Computed values

zinc-blende GaAs (F-43m), at 8 GPa by PBE0@PBE => theoretical smallest direct gap 2.788 eV [experiment: GaAs (zincblende, F-43m) at ambient pressure: band gap = 1.42 eV (300 K, spectroscopic ellipsometry)]
AlBN2 (P3m1), -1.5% axial strain in the [1-100] direction by PBEsol => bulk modulus 259 GPa
RuO2 (P42/mnm) by r2SCAN => resistivity from phonons at 300 K (in the basal plane) 30.89 μΩ cm, resistivity from phonons at 300 K (along c) 36.62 μΩ cm, electron-phonon coupling constant λ 0.651, electrons' mean free path at 300 K 5.534 nm [experiment: resistivity = 35.2 μΩ cm (295 K), resistivity = 36 μΩ cm (along c, 295 K, AC four-probe)]
α-alane (AlH3) by PBE => theoretical band gap 1.86 eV [experiment: optical gap = 3.72 eV (powder, UV-vis diffuse reflectance absorption edge)]
ε-TiH2, pressure: 6 GPa by PET-OMAD-S (machine-learned potential) => bulk modulus 170 GPa [experiment: TiH2 (I4/mmm): bulk modulus = 142 GPa (powder, synchrotron X-ray diffraction to 90 GPa)]
cristobalite-type BPO4 (I-4) by r2SCAN => volume 10.5 Å³ per atom [experiment: volume = 10.38 Å³/atom (diffraction)]
AlB2-type YB2 (P6/mmm) by LDA => volume 11.5 Å³ per atom [experiment: volume = 11.98 Å³/atom (diffraction)]
Ti (P6/mmm) by r2SCAN (remark: without LO-TO splitting) => top optical phonon 235 cm⁻¹
ordered Sc0.5Al0.5N (P3m1), (0001)-plane biaxial strain: -1.2% by PBEsol => volume 12.2 Å³ per atom
GaBP2 (P3m1) by PBEsol => bulk modulus 112 GPa
ScMg (Pm-3m), fixed ScAg cell by r2SCAN => bulk modulus 88 GPa
ordered LiI0.75Br0.25 (Pm-3m) by r2SCAN => mean electron mass 0.34 electron masses
rock salt PbTe by PBEsol => bulk modulus 45 GPa [experiment: bulk modulus = 40.9 GPa (cubic, 302 K)]
fcc La (Fm-3m) by PET-OMAD-S (machine-learned potential) => Poisson's ratio (Hill average) 0.472, longitudinal speed of sound in a polycrystal 2.094 km/s, transverse speed of sound in a polycrystal 0.486 km/s, elastic Debye temperature 51.12 K [experiment: Poisson's ratio = 0.28 (fcc, polycrystal, derived from measured elastic moduli), Debye temperature = 142 K (β, calorimetric, low-temperature limit); La (P63/mmc): longitudinal speed of sound = 2.8 km/s, transverse speed of sound = 1.51 km/s]
L12 YPt3 (Pm-3m) by PET-OMAD-S (machine-learned potential) => volume 16.7 Å³ per atom [experiment: volume = 16.84 Å³/atom (diffraction)]
ZrF2 (I4/mmm) by PBEsol => density of states within about 0.2 eV of the Fermi level 0.624 states/eV per atom, mean Fermi velocity 2.837 10⁵ m/s, Drude plasma energy (mean over directions) 3.585 eV, Drude plasma energy (in the basal plane) 2.502 eV, Drude plasma energy (along c) 5.102 eV, resistivity times mean free path, ρλ (mean over directions) 12.54 10⁻¹⁶ Ω m²